Relaxed structures from a DFT study of interstitial As in ZrSiO4 (I41/amd)

They can include metastable forms and reference structures, such as a clean host or a free molecule. Learned potentials proposed many of the starting structures, and made any amorphous part.

A periodic cell (AsO168Si42Zr42, charge -4, atomic moments summing to 0.7 μB), relaxed in r2SCAN:
253
Lattice="-13.2452 0 5.988 -6.6226 -13.2452 0 3.3113 3.3113 14.9701" pbc="T T T"
O -4.526 -8.264 0.306
Si -3.314 -4.971 0.755
O -7.506 -12.656 1.09
O -6.644 -10.349 1.21
O -10.047 -12.805 1.812
O -3.313 -6.191 1.824
O -3.321 -3.752 1.828
Si -6.677 -11.671 2.246
Si -6.62 -4.975 2.24
Zr -3.29 -1.636 2.236
O -7.847 -8.254 2.677
O -5.407 -8.26 2.691
O -5.399 -1.665 2.664
O -1.226 -1.666 2.71
O -12.025 -11.563 3.317
O -7.84 -4.975 3.31
O -5.403 -4.955 3.315
O -7.884 -11.593 3.392
O -5.546 -11.218 3.504
Zr -9.93 -4.968 3.734
Zr -3.309 -4.97 3.737
Si -6.614 -1.646 3.739
Zr -9.926 -11.592 3.755
Si -6.632 -8.255 3.756
O -9.838 -2.896 4.091
O -9.933 -9.486 4.174
O -9.932 -7.056 4.169
O -3.311 -7.042 4.185
O -3.312 -2.881 4.178
O -3.331 -0.439 4.173
O -13.244 -9.477 4.808
O -13.239 -7.041 4.816
O -6.613 -7.012 4.808
O -6.621 -2.869 4.804
O 0.068 -0.461 4.799
O -6.602 -0.429 4.81
O -6.728 -9.405 4.896
Zr -13.254 -11.579 5.23
Zr -6.613 -11.546 5.224
Si -9.942 -8.269 5.245
Zr -6.623 -4.944 5.24
Si -9.954 -1.725 5.224
Si -3.319 -1.657 5.242
Zr -13.246 -4.935 5.259
O -17.636 -11.223 5.476
O -15.296 -11.593 5.591
O -11.153 -11.562 5.667
O -8.723 -11.585 5.694
O -11.14 -4.976 5.656
O -8.71 -4.957 5.662
O -4.531 -4.958 5.669
O -2.091 -4.974 5.674
O -11.173 -2.065 6.205
O -15.33 -8.253 6.307
O -11.166 -8.278 6.313
O -4.531 -8.277 6.312
O -8.738 -8.24 6.333
O -8.707 -1.666 6.271
O -4.535 -1.668 6.318
O -2.102 -1.631 6.32
Si -16.505 -11.671 6.736
Si -9.945 -11.577 6.746
Zr -13.256 -8.275 6.741
Zr -6.635 -8.261 6.74
Si -3.312 -4.965 6.739
Si -9.93 -4.943 6.743
Zr -6.643 -1.622 6.746
Zr -13.246 -1.557 6.756
O -13.297 -3.77 7.123
O -13.277 -10.363 7.158
O -6.633 -10.349 7.187
O -13.24 -6.195 7.181
O -6.62 -6.17 7.163
O -6.607 -3.737 7.156
O -6.51 0.45 7.173
O -0.012 0.426 7.183
As -11.592 0.292 7.485
O -9.938 -10.355 7.819
O -16.538 -10.348 7.771
O -9.945 -6.186 7.798
O -3.315 -6.185 7.81
O -9.879 -3.764 7.847
O -3.301 -3.746 7.812
O -3.319 0.446 7.818
O -9.053 0.59 7.892
Si -6.633 -11.587 8.231
Zr -16.564 -8.324 8.24
Zr -9.942 -8.26 8.238
Zr -3.312 -8.288 8.231
Si -13.25 -4.948 8.229
Si -6.616 -4.949 8.232
Zr -9.934 -1.553 8.212
Zr -3.31 -1.646 8.229
Si -13.279 -11.577 8.251
O -7.797 -1.688 8.645
O -14.462 -8.269 8.672
O -12.027 -8.276 8.668
O -7.849 -8.258 8.66
O -5.406 -8.267 8.657
O -5.371 -1.66 8.68
O -1.221 -1.652 8.661
O -12.007 -2.064 8.763
O -12.003 -11.583 9.29
O -14.468 -4.954 9.311
O -12.038 -4.971 9.317
O -7.825 -4.971 9.313
O -5.392 -4.95 9.3
O -1.229 1.659 9.308
O 1.212 1.657 9.3
O -14.371 -11.377 9.442
Zr -16.585 -11.62 9.622
Zr -9.951 -11.58 9.732
Si -13.244 -8.264 9.742
Si -6.626 -8.27 9.727
Zr -3.307 -4.975 9.737
Zr -9.935 -4.926 9.714
Si -13.225 -1.72 9.744
Si -6.607 -1.65 9.732
Si 0 -1.647 9.728
O -16.547 -9.483 10.148
O -3.315 -7.064 10.144
O -9.934 -9.483 10.164
O -9.938 -7.043 10.154
O -9.855 -2.904 10.21
O -3.297 -2.876 10.161
O -9.914 -0.447 10.178
O -3.3 -0.432 10.159
O -6.644 -9.499 10.781
O -13.255 -7.037 10.806
O -6.625 -7.044 10.788
O -6.609 -2.864 10.814
O -6.615 -0.427 10.801
O -0.001 -0.426 10.796
O -13.189 -9.447 10.853
O -13.342 -2.888 10.88
Zr -13.257 -11.557 11.232
Si -16.555 -8.281 11.223
Si -9.934 -8.258 11.229
Si -3.317 -8.29 11.226
Zr -13.248 -4.957 11.237
Zr -6.628 -4.954 11.225
Si -9.915 -1.663 11.235
Si -3.303 -1.653 11.227
Zr -0.004 1.671 11.221
O -4.528 -4.967 11.648
O 2.081 1.67 11.624
O -17.787 -11.621 11.7
O -15.305 -11.615 11.704
O -11.161 -4.955 11.664
O -8.714 -4.967 11.653
O -2.09 -4.972 11.653
O -4.525 1.661 11.651
O -2.092 1.659 11.658
O -4.561 -8.302 12.246
O -15.336 -8.275 12.305
O -11.148 -8.251 12.306
O -8.718 -8.264 12.3
O -11.14 -1.679 12.311
O -8.705 -1.637 12.325
O -4.524 -1.65 12.296
O -2.085 -1.646 12.3
Zr -13.238 -8.268 12.734
Zr -6.609 -8.248 12.722
Si -9.932 -4.96 12.721
Si -3.311 -4.974 12.73
Zr -13.243 -1.638 12.717
Zr -6.619 -1.638 12.723
Zr 0.005 -1.642 12.725
Si -9.929 1.642 12.721
Si -3.313 1.656 12.727
O -6.628 -10.364 13.149
O -6.671 -6.135 13.106
O -0.01 0.444 13.136
O -13.232 -10.358 13.171
O -13.244 -6.178 13.159
O -13.242 -3.738 13.175
O -6.617 -3.72 13.156
O -6.601 0.432 13.171
O -16.553 -10.375 13.797
O -9.943 -10.367 13.794
O -9.935 -6.178 13.796
O -3.321 -6.174 13.807
O -9.921 -3.746 13.8
O -3.31 -3.734 13.778
O -9.93 0.433 13.821
O -3.319 0.434 13.795
Zr -9.915 -8.274 14.223
Si -13.242 -4.96 14.231
Si -6.621 -4.952 14.215
Zr -3.307 -1.665 14.225
Zr -9.93 -1.648 14.224
Si -6.618 1.658 14.23
Si -0.014 1.657 14.218
Zr -3.284 -8.314 14.328
O -5.496 -8.07 14.51
O -14.462 -8.273 14.645
O -12.02 -8.268 14.647
O -5.397 -1.662 14.644
O -7.863 -8.278 14.664
O -12.02 -1.655 14.653
O -7.839 -1.661 14.65
O -1.225 -1.638 14.653
O -14.464 -4.965 15.297
O -12.017 -4.96 15.295
O -7.837 -4.966 15.293
O -5.405 -4.956 15.287
O -1.249 1.645 15.272
O 1.175 1.617 15.306
O -7.843 1.654 15.293
O -5.398 1.656 15.299
Si -13.241 -8.278 15.72
Si -6.587 -8.276 15.703
Zr -9.923 -4.961 15.717
Zr -3.299 -5.017 15.716
Si -6.617 -1.661 15.715
Zr -9.939 1.659 15.712
Zr -3.311 1.661 15.725
O -16.562 -9.499 16.115
O -9.927 -9.491 16.137
O -9.924 -7.047 16.137
O -9.916 -2.871 16.14
O -3.304 -2.88 16.138
O -9.941 -0.438 16.148
O -3.321 -0.438 16.144
O -13.238 -9.511 16.767
O -6.589 -7.06 16.795
O -13.241 -7.041 16.767
O -13.249 -2.865 16.787
O -6.617 -2.88 16.787
O -6.621 -0.437 16.77
Si -9.922 -8.27 17.21
Zr -13.231 -4.956 17.218
Zr -6.607 -4.982 17.216
Si -9.932 -1.656 17.219
Zr -6.626 1.667 17.222
O -8.699 -4.959 17.641
O -11.125 -4.922 17.62
O -8.728 1.63 17.63
O -4.52 1.684 17.634
O -15.327 -8.308 18.236
O -11.145 -8.271 18.259
O -11.162 -1.676 18.273
O -8.707 -1.652 18.28
Zr -13.255 -8.24 18.728
Si -9.922 -4.944 18.713
Si -9.954 1.642 18.703
O -13.134 -6.098 19.059
O -13.262 -3.708 19.144
O -6.69 2.845 19.151
O -10.016 0.398 19.725
O -9.956 2.858 19.761
Si -13.233 -4.948 20.2
O -12.041 -1.669 20.626

A periodic cell (AsO64Si16Zr16, charge -3), relaxed in r2SCAN with forces of up to 0.36 eV/Å left:
97
Lattice="6.6226 -6.6226 5.988 6.6226 6.6226 5.988 -6.6226 -6.6226 5.988" pbc="T T T"
O 1.206 -1.615 2.618
O -1.233 -1.78 2.684
Si 0.013 -1.644 3.72
Zr 3.323 1.692 3.721
O 3.42 -2.753 4.017
O 3.306 -0.38 4.168
O 0.179 -2.814 4.805
O -0.045 -0.4 4.759
Si 3.318 -1.637 5.194
Zr 0.287 -5.003 5.298
O 2.26 -4.367 5.374
As -2.071 -4.115 5.545
O 2.073 1.677 5.592
O 4.527 1.664 5.623
O -4.785 -5.061 5.713
O 4.415 -5.092 5.693
O 4.527 -1.715 6.278
O 2.101 -1.63 6.27
Si 3.049 -5.023 6.742
Zr -0.01 -1.664 6.717
Zr 6.63 -1.669 6.688
Si 3.288 1.638 6.661
Zr 6.587 4.947 6.724
Si -3.615 -4.89 6.814
O 1.461 -5.689 6.961
O -0.701 -6.183 7.108
O 6.654 0.407 7.07
O 6.652 2.859 7.096
O 6.506 -6.219 7.209
O 6.528 -3.758 7.153
O 0.117 -3.659 7.278
O 3.252 0.381 7.673
O 3.244 2.869 7.699
O -3.465 -6.151 7.831
O 3.216 -3.782 7.827
O 3.559 -6.192 7.889
O -3.67 -3.715 7.968
Si 0.102 -5.096 8.095
Zr -3.327 -8.224 8.174
Zr 3.26 -8.238 8.219
Si 6.55 -4.971 8.237
Zr 3.283 -1.706 8.191
Si 6.579 1.621 8.157
O -1.27 -8.309 8.617
O 1.111 -8.081 8.559
O 1.196 -1.566 8.642
O 5.371 -1.647 8.636
O 7.801 -1.621 8.621
O -1.259 -1.635 8.666
O 5.285 1.57 9.062
O 7.8 1.621 9.234
O 7.77 -4.992 9.309
O -1.181 -4.939 9.262
O 5.375 -4.876 9.347
O 1.194 -5.108 9.359
Zr 3.181 1.656 9.539
Si -0.048 -8.284 9.681
Zr 3.305 -5.048 9.729
Si -0.025 -1.644 9.708
Si 6.594 -1.639 9.699
Zr 9.907 1.75 9.672
O 2.839 -9.423 9.894
O 3.248 -2.888 10.127
O 3.281 -0.433 10.103
O 3.394 -7.148 10.184
O 9.956 -2.836 10.16
O 9.838 -0.39 10.161
O -0.037 -9.523 10.732
O -0.067 -7.103 10.787
O 0.019 -2.87 10.762
O 6.604 -2.841 10.78
O -0.078 -0.443 10.798
O 6.638 -0.418 10.766
Zr -0.015 -4.977 11.136
Zr -0.171 -11.616 11.226
Si 3.359 -8.49 11.203
Zr 6.597 -4.938 11.201
Si 3.26 -1.651 11.171
Si 9.915 -1.623 11.219
O 2.074 -4.998 11.614
O 4.51 -4.952 11.659
O 4.474 -1.689 12.245
O 2.044 -1.614 12.246
O 2.099 -8.381 12.279
O 8.696 -1.664 12.281
O 11.145 -1.65 12.273
O 4.51 -8.044 12.368
Si 3.269 -4.962 12.696
Zr 6.568 -1.531 12.697
O 6.6 -6.157 13.099
O 6.587 -3.701 13.134
O 3.244 -3.714 13.731
O 3.227 -6.153 13.789
Zr 3.279 -8.228 14.21
Si 6.557 -4.944 14.172
O 5.325 -4.96 15.233
O 7.724 -5.005 15.272

A periodic cell (AsO64Si16Zr16, charge +1), relaxed in r2SCAN with forces of up to 0.25 eV/Å left:
97
Lattice="6.6226 -6.6226 5.988 6.6226 6.6226 5.988 -6.6226 -6.6226 5.988" pbc="T T T"
As 1.335 -0.106 1.297
O -1.269 -1.756 2.659
O 1.186 -1.727 2.661
Si -0.057 -1.675 3.733
Zr 3.346 1.648 3.732
O 3.288 -0.45 4.124
O 3.321 -2.884 4.16
O 0.003 -2.876 4.813
O -0.053 -0.417 4.757
Zr 0.004 -4.961 5.239
Si 3.294 -1.652 5.225
O -2.103 -4.853 5.573
O 4.497 -4.945 5.631
O 2.102 1.623 5.643
O 2.077 -4.981 5.661
O 4.533 1.636 5.657
O -4.563 -5.174 5.843
O 2.077 -1.652 6.294
O 4.52 -1.643 6.289
Zr 6.43 4.728 6.619
Si 3.292 -4.975 6.734
Zr -0.013 -1.655 6.724
Zr 6.615 -1.623 6.724
Si 3.307 1.635 6.726
Si -3.179 -4.97 6.759
O 6.617 -3.644 7.144
O 6.649 2.761 7.115
O -0.002 -6.177 7.156
O -0.013 -3.739 7.162
O 6.631 0.39 7.162
O 6.202 -5.974 7.34
O -2.823 -6.161 7.796
O 3.323 -6.189 7.81
O -3.322 -3.755 7.81
O 3.304 -3.746 7.782
O 3.308 0.424 7.812
O 3.294 2.857 7.796
Zr 3.281 -8.287 8.227
Si -0.002 -4.96 8.229
Zr 3.303 -1.673 8.225
Si 6.628 1.596 8.233
Zr -3.185 -8.358 8.252
Si 6.501 -4.708 8.338
O -1.235 -1.65 8.632
O -1.181 -8.329 8.666
O 1.238 -8.259 8.657
O 5.393 -1.654 8.665
O 1.216 -1.635 8.654
O 7.836 -1.64 8.659
O 1.226 -4.982 9.291
O -1.183 -4.926 9.348
O 7.786 -4.863 9.321
O 5.396 1.64 9.272
O 7.837 1.644 9.306
O 5.34 -4.72 9.43
Si 0.036 -8.293 9.728
Zr 3.283 -4.986 9.743
Si -0.018 -1.636 9.701
Si 6.619 -1.635 9.733
Zr 3.322 1.625 9.699
Zr 9.913 1.63 9.726
O 3.33 -7.085 10.146
O 3.326 -2.9 10.11
O 9.907 -2.891 10.142
O 9.907 -0.442 10.14
O 3.226 -9.538 10.158
O 3.325 -0.457 10.196
O -0.024 -2.906 10.73
O 0.027 -9.517 10.783
O 0.005 -7.073 10.787
O 6.661 -2.839 10.825
O -0.083 -0.44 10.803
O 6.606 -0.407 10.791
Zr -0.085 -11.552 11.194
Si 3.297 -8.308 11.217
Zr 0.012 -5.016 11.197
Si 3.391 -1.725 11.21
Si 9.86 -1.664 11.193
Zr 6.623 -4.938 11.261
O 2.096 -4.986 11.65
O 4.533 -4.995 11.688
O 2.083 -8.275 12.293
O 4.522 -8.313 12.279
O 2.234 -1.903 12.334
O 4.613 -1.722 12.274
O 11.049 -1.666 12.284
O 8.672 -1.641 12.283
Si 3.309 -4.999 12.733
Zr 6.645 -1.642 12.723
O 6.635 -6.193 13.15
O 6.662 -3.751 13.167
O 3.285 -6.215 13.799
O 3.347 -3.802 13.835
Zr 3.295 -8.291 14.206
Si 6.643 -4.978 14.226
O 5.407 -4.966 15.289
O 7.836 -4.99 15.338

A periodic cell (AsO168Si42Zr42, charge +3), relaxed in r2SCAN with forces of up to 0.14 eV/Å left:
253
Lattice="-13.2452 0 5.988 -6.6226 -13.2452 0 3.3113 3.3113 14.9701" pbc="T T T"
O -4.549 -8.19 0.386
Si -3.317 -4.956 0.733
O -6.755 -12.787 1.005
O -6.409 -10.267 1.072
O -9.576 -12.752 1.817
O -3.308 -6.169 1.83
O -3.345 -3.758 1.826
Si -5.346 -10.293 2.246
Si -6.609 -4.949 2.243
Zr -3.325 -1.733 2.242
As -7.581 -12.717 2.533
O -7.831 -8.246 2.622
O -1.225 -1.975 2.684
O -5.387 -1.617 2.679
O -5.405 -8.696 2.782
O -12.04 -11.628 3.316
O -7.931 -11.195 3.31
O -7.831 -4.957 3.309
O -5.388 -4.956 3.311
O -5.361 -11.427 3.372
Zr -9.928 -4.945 3.734
Si -6.618 -1.642 3.746
Zr -10.033 -11.474 3.825
Si -6.734 -8.311 3.792
Zr -3.311 -4.939 3.772
O -3.329 -7.086 4.14
O -3.25 -0.402 4.128
O -9.962 -9.443 4.192
O -9.918 -7.031 4.156
O -9.923 -2.867 4.168
O -3.355 -2.854 4.173
O -13.231 -9.518 4.819
O -13.26 -7.09 4.825
O -6.563 -7.051 4.756
O -6.604 -2.865 4.813
O 0.005 -0.463 4.809
O -6.635 -0.423 4.821
O -6.724 -9.494 4.889
Zr -13.238 -5.012 5.225
Zr -6.624 -4.95 5.226
Si -9.909 -1.645 5.23
Si -3.301 -1.614 5.23
Zr -13.276 -11.597 5.268
Zr -6.628 -11.566 5.315
Si -9.925 -8.218 5.258
O -17.806 -11.737 5.628
O -11.167 -11.562 5.689
O -8.727 -11.582 5.676
O -15.354 -11.519 5.731
O -11.149 -4.986 5.656
O -8.709 -4.963 5.658
O -4.53 -4.97 5.653
O -2.102 -4.964 5.652
O -15.358 -8.32 6.339
O -4.533 -8.327 6.277
O -11.143 -8.247 6.322
O -8.7 -8.233 6.317
O -2.082 -1.651 6.299
O -11.136 -1.634 6.301
O -8.707 -1.642 6.322
O -4.525 -1.596 6.296
Si -16.611 -11.698 6.698
Zr -13.203 -8.295 6.724
Si -9.93 -4.976 6.729
Si -3.316 -4.966 6.734
Zr -13.212 -1.766 6.664
Zr -6.61 -1.653 6.742
Si -9.936 -11.58 6.764
Zr -6.61 -8.262 6.766
O -6.626 -6.18 7.135
O -13.203 -3.808 7.125
O -6.628 -3.742 7.147
O -13.236 -10.367 7.173
O -6.61 -10.384 7.174
O -13.266 -6.228 7.167
O -6.637 0.445 7.17
O -0.003 0.44 7.155
O -16.981 -10.373 7.722
O -9.927 -10.356 7.819
O -9.931 -6.186 7.812
O -3.317 -6.194 7.79
O -9.947 -3.748 7.795
O -3.322 -3.741 7.797
O -3.313 0.444 7.82
O -9.915 0.456 7.87
Si -13.231 -11.586 8.244
Zr -3.3 -8.283 8.223
Zr -16.418 -8.152 8.235
Si -13.249 -5.003 8.233
Si -6.633 -4.964 8.217
Zr -9.927 -1.694 8.232
Zr -3.308 -1.649 8.232
Zr -9.912 -8.271 8.253
Si 0.01 1.641 8.254
O -5.397 -8.279 8.647
O -12.045 -1.634 8.628
O -5.408 -1.647 8.648
O -14.433 -8.301 8.656
O -12.005 -8.291 8.658
O -7.824 -8.283 8.657
O -7.852 -1.652 8.663
O -1.221 -1.654 8.66
O -12.022 -11.597 9.321
O -14.48 -11.546 9.29
O -14.478 -4.982 9.295
O -12.031 -4.989 9.302
O -7.854 -4.965 9.29
O -5.415 -4.969 9.284
O -1.211 1.649 9.316
O 1.231 1.641 9.313
Si -13.204 -8.298 9.742
Si -6.607 -8.283 9.734
Zr -9.942 -4.989 9.731
Zr -3.328 -4.963 9.705
Si -13.235 -1.735 9.737
Si -0.004 -1.658 9.738
Si -6.622 -1.65 9.728
Zr -3.291 1.659 9.742
Zr -16.464 -11.696 9.868
O -16.491 -9.53 10.106
O -3.32 -7.056 10.135
O -9.958 -2.896 10.147
O -3.321 -2.867 10.145
O -9.92 -9.5 10.168
O -9.923 -7.069 10.162
O -9.945 -0.477 10.185
O -3.307 -0.427 10.152
O -13.23 -9.516 10.806
O -6.612 -9.501 10.806
O -13.243 -7.075 10.799
O -6.621 -7.061 10.8
O -13.18 -2.909 10.839
O -6.621 -2.869 10.796
O -6.637 -0.423 10.794
O 0.001 -0.441 10.815
Si -16.547 -8.32 11.208
Si -9.925 -8.284 11.243
Si -3.32 -8.277 11.199
Zr -13.24 -4.99 11.236
Zr -6.642 -4.963 11.204
Si -3.312 -1.649 11.219
Zr 0.018 1.653 11.235
Si -9.941 -1.709 11.252
Zr -6.571 1.652 11.253
O -8.728 -4.963 11.644
O -4.557 -4.955 11.616
O -2.107 -4.94 11.628
O -17.757 -11.616 11.682
O -15.319 -11.634 11.686
O -11.16 -4.993 11.654
O -4.507 1.661 11.662
O -2.07 1.671 11.66
O -15.333 -8.295 12.28
O -11.15 -8.283 12.308
O -8.709 -8.28 12.322
O -4.533 -8.282 12.284
O -11.154 -1.674 12.322
O -8.713 -1.685 12.303
O -2.096 -1.65 12.3
O -4.531 -1.63 12.294
Zr -13.242 -8.284 12.73
Zr -6.628 -8.271 12.711
Si -9.941 -4.98 12.726
Si -3.337 -4.945 12.669
Zr -13.24 -1.678 12.746
Zr -6.624 -1.658 12.718
Zr 0.002 -1.656 12.721
Si -3.284 1.676 12.73
Si -9.921 1.634 12.768
O -13.231 -10.377 13.149
O -13.255 -6.196 13.146
O -6.683 -6.184 13.134
O -6.639 -3.742 13.134
O -6.573 -10.355 13.164
O -13.257 -3.761 13.157
O -6.596 0.433 13.151
O -0.004 0.44 13.164
O -16.541 -10.378 13.805
O -9.921 -10.361 13.811
O -9.928 -6.196 13.804
O -3.336 -6.152 13.752
O -9.951 -3.76 13.799
O -3.357 -3.721 13.753
O -9.922 0.415 13.824
O -3.287 0.457 13.803
Zr -9.934 -8.276 14.238
Zr -3.328 -8.276 14.161
Si -13.26 -4.981 14.225
Si -6.685 -4.962 14.196
Zr -9.932 -1.674 14.238
Zr -3.308 -1.607 14.199
Si -6.61 1.652 14.225
Si 0.021 1.666 14.226
O -14.463 -8.279 14.639
O -12.023 -8.273 14.648
O -5.384 -8.112 14.631
O -7.833 -1.654 14.641
O -5.385 -1.661 14.648
O -1.225 -1.658 14.643
O -7.828 -8.355 14.695
O -12.03 -1.658 14.655
O -14.479 -4.977 15.294
O -12.044 -4.98 15.301
O -5.454 -4.975 15.266
O -7.874 -4.945 15.297
O 1.24 1.619 15.305
O -7.829 1.652 15.293
O -5.389 1.656 15.296
O -1.188 1.701 15.322
Zr -3.417 -4.87 15.569
Si -13.248 -8.273 15.713
Si -6.585 -8.195 15.707
Zr -9.966 -4.975 15.717
Si -6.615 -1.645 15.71
Zr -9.92 1.642 15.727
Zr -3.311 1.672 15.722
O -16.555 -9.503 16.131
O -9.943 -2.891 16.146
O -3.295 -0.427 16.135
O -9.963 -9.498 16.16
O -9.941 -7.061 16.16
O -3.267 -2.883 16.16
O -9.924 -0.452 16.153
O -13.243 -9.491 16.79
O -13.253 -7.06 16.798
O -6.732 -7.029 16.813
O -13.252 -2.879 16.799
O -6.614 -2.868 16.78
O -6.613 -0.432 16.789
Si -9.967 -8.279 17.226
Zr -13.266 -4.964 17.219
Zr -6.67 -4.928 17.213
Si -9.933 -1.671 17.22
Zr -6.609 1.659 17.206
O -8.731 -4.961 17.646
O -11.141 1.626 17.63
O -8.693 1.643 17.629
O -4.516 1.651 17.637
O -11.179 -4.994 17.655
O -15.349 -8.269 18.267
O -11.168 -8.264 18.321
O -11.15 -1.675 18.297
O -8.709 -1.684 18.288
Zr -13.266 -8.276 18.686
Si -9.954 -4.988 18.712
Si -9.917 1.638 18.688
O -6.579 2.886 19.13
O -13.322 -6.199 19.179
O -13.249 -3.751 19.156
O -9.905 0.412 19.766
O -9.928 2.853 19.754
Si -13.286 -4.963 20.232
O -12.02 -1.655 20.646

A periodic cell (AsO64Si16Zr16, charge +2, atomic moments summing to 0.8 μB), relaxed in r2SCAN with forces of up to 0.26 eV/Å left:
97
Lattice="6.6226 -6.6226 5.988 6.6226 6.6226 5.988 -6.6226 -6.6226 5.988" pbc="T T T"
O 1.167 -1.662 2.644
O -1.238 -1.702 2.669
Si -0.032 -1.688 3.745
Zr 3.352 1.676 3.766
O 3.123 -2.793 4.146
O 3.238 -0.389 4.183
O -0.003 -2.903 4.821
O -0.005 -0.463 4.785
Zr -0.002 -4.981 5.272
Si 3.263 -1.605 5.259
O 4.559 -4.978 5.62
O -4.502 -4.953 5.688
O -2.064 -4.966 5.679
O 2.109 -5.021 5.702
O 4.577 1.634 5.68
O 2.135 1.687 5.659
O 4.546 -1.658 6.259
O 2.09 -1.669 6.36
Si 3.365 -4.978 6.748
Si -3.277 -4.929 6.743
Zr 0.002 -1.719 6.728
Si 3.35 1.643 6.741
Zr 6.602 4.921 6.74
Zr 6.619 -1.654 6.794
O 6.64 -3.771 7.119
O 0.023 -6.209 7.158
O 6.649 -6.208 7.177
O 0.024 -3.782 7.175
O 6.641 0.417 7.205
O 6.64 2.857 7.177
O 3.379 -6.206 7.805
O -3.314 -6.146 7.811
O 3.353 -3.759 7.814
O -3.262 -3.733 7.821
O 3.335 0.419 7.81
O 3.339 2.858 7.821
Zr 3.332 -8.295 8.245
Zr -3.46 -8.133 8.211
Si 0.034 -4.998 8.249
Si 6.646 -4.963 8.233
Zr 3.311 -1.671 8.248
Si 6.613 1.644 8.248
O 1.223 -8.244 8.627
O -1.203 -1.665 8.661
O 1.238 -1.69 8.688
O 5.415 -1.679 8.66
O 7.85 -1.692 8.676
O -1.244 -8.012 8.76
As -1.518 -10.138 9.178
O -1.182 -5.011 9.323
O 1.256 -5.004 9.315
O 5.432 -4.965 9.305
O 7.87 -4.951 9.297
O 5.411 1.64 9.325
O 7.814 1.669 9.339
Si 0.085 -8.127 9.74
Zr 3.347 -4.98 9.741
Si 0.011 -1.698 9.737
Si 6.628 -1.684 9.744
Zr 3.373 1.642 9.744
Zr 9.786 1.504 9.805
O 3.308 -9.51 10.161
O 3.29 -7.068 10.167
O 3.35 -2.893 10.178
O 9.968 -2.901 10.157
O 9.924 -0.499 10.174
O 3.35 -0.45 10.181
O -0.097 -9.538 10.626
O -0.005 -2.909 10.815
O 6.616 -2.889 10.833
O 0.039 -0.501 10.849
O 6.638 -0.454 10.809
O 0.134 -7.052 10.9
Si 3.303 -8.291 11.236
Zr 6.672 -5.013 11.195
Si 3.342 -1.674 11.247
Si 9.943 -1.713 11.247
Zr 0.099 -11.733 11.297
Zr 0.038 -4.956 11.254
O 4.587 -5.032 11.691
O 2.128 -4.924 11.68
O 2.073 -8.345 12.301
O 4.525 -8.266 12.308
O 2.097 -1.658 12.307
O 8.721 -1.7 12.305
O 11.161 -1.682 12.307
O 4.538 -1.668 12.358
Si 3.351 -4.998 12.732
Zr 6.653 -1.649 12.689
O 6.843 -6.288 13.045
O 6.707 -3.838 13.185
O 3.244 -6.198 13.821
O 3.411 -3.745 13.819
Zr 3.326 -8.302 14.218
Si 6.853 -5.158 14.155
O 5.558 -5.413 15.191
O 7.93 -5.035 15.335

A periodic cell (AsO64Si16Zr16, charge +2, atomic moments summing to 0.7 μB), relaxed in r2SCAN:
97
Lattice="6.6226 -6.6226 5.988 6.6226 6.6226 5.988 -6.6226 -6.6226 5.988" pbc="T T T"
As 0.968 0.516 2.434
O -1.216 -1.684 2.638
O 1.228 -2.006 2.661
Si 0.005 -1.707 3.715
Zr 3.378 1.685 3.759
O 3.253 -0.44 4.143
O 3.401 -2.885 4.192
O -0.047 -2.892 4.829
O 0.005 -0.476 4.818
Zr -0.008 -4.957 5.223
Si 3.338 -1.647 5.238
O 4.528 -5.095 5.597
O -2.083 -4.922 5.614
O -4.521 -5.01 5.713
O 2.086 -4.903 5.702
O 2.102 1.625 5.674
O 4.535 1.646 5.657
O 2.111 -1.7 6.32
O 4.546 -1.554 6.335
Zr 6.705 -1.591 6.592
Si 3.342 -5.067 6.678
Si -3.25 -4.991 6.739
Zr -0.03 -1.672 6.703
Si 3.316 1.67 6.731
Zr 6.586 4.871 6.668
O 6.489 -6.197 7.016
O 0.004 -6.191 7.137
O 6.41 -3.668 7.066
O 6.598 2.807 7.104
O -0.01 -3.75 7.156
O 6.572 0.389 7.182
O 3.722 -3.74 7.694
O -3.001 -6.219 7.77
O 3.282 -6.162 7.848
O -3.293 -3.774 7.818
O 3.329 0.454 7.818
O 3.312 2.881 7.798
Zr -3.292 -8.319 8.217
Zr 3.319 -8.297 8.209
Si 0.005 -4.974 8.21
Si 5.329 -3.685 8.225
Zr 3.173 -1.532 8.221
Si 6.621 1.635 8.231
O -1.21 -8.304 8.634
O 1.239 -8.274 8.626
O -1.242 -1.677 8.639
O 1.19 -1.687 8.629
O 7.805 -1.641 8.607
O 5.385 -2.079 8.751
O -1.176 -4.962 9.327
O 1.246 -4.936 9.267
O 7.841 1.64 9.301
O 5.393 1.663 9.282
O 5.303 -4.78 9.375
O 7.821 -4.628 9.406
Si 0.021 -8.3 9.682
Si -0.033 -1.68 9.704
Zr 9.943 1.65 9.711
Zr 3.32 1.669 9.745
Si 6.705 -1.689 9.772
Zr 3.225 -5.066 9.857
O 3.306 -9.518 10.132
O 3.205 -2.905 10.106
O 3.342 -0.467 10.129
O 9.886 -0.441 10.139
O 3.335 -7.098 10.164
O 9.943 -2.871 10.155
O 0.041 -7.058 10.745
O 6.543 -0.425 10.737
O 0.04 -9.502 10.762
O -0.011 -2.904 10.774
O 0.002 -0.47 10.76
O 6.695 -2.855 10.88
Zr 0.01 -11.63 11.203
Si 3.341 -8.327 11.218
Zr -0.017 -4.976 11.215
Si 3.291 -1.699 11.206
Si 9.914 -1.647 11.217
Zr 6.64 -4.948 11.259
O 2.073 -5.028 11.692
O 4.519 -5.009 11.675
O 2.114 -8.309 12.275
O 4.53 -8.31 12.304
O 4.524 -1.755 12.259
O 11.137 -1.661 12.281
O 2.081 -1.635 12.295
O 8.704 -1.623 12.292
Zr 6.61 -1.659 12.73
Si 3.316 -5.004 12.755
O 6.647 -6.21 13.144
O 6.643 -3.768 13.155
O 3.304 -6.224 13.808
O 3.328 -3.777 13.805
Zr 3.313 -8.303 14.224
Si 6.641 -4.994 14.221
O 5.416 -4.991 15.28
O 7.864 -5.005 15.295
